* ruthenium boride (RuB2) in No. 59: HSE06 volume 8.8 Å^3/atom; vs experimental value: volume = 8.97 Å³/atom (diffraction)
* calcium magnesium oxide (Ca3MgO4) in No. 65: MACE-MPA-0 (machine-learned potential) volume 13.1 Å^3/atom
* InAl2P2As in No. 119, -3% equibiaxial strain in (110): HSE06 volume 22.1 Å^3/atom
* Sc6As2PSe3 in No. 12, under uniaxial strain of +2.4% in the [100] direction: HSE06 volume 20.1 Å^3/atom
* Hg4TeSe3 in No. 6: r²SCAN+D3(BJ) volume 29.1 Å^3/atom
* CaAgSeI in No. 166: vdW-DF3-opt1 volume 28.4 Å^3/atom
* Mg2TiGa intermetallic in No. 123: rSCAN volume 17.7 Å^3/atom
* Sr2PN in No. 8: SOGGA volume 25.4 Å^3/atom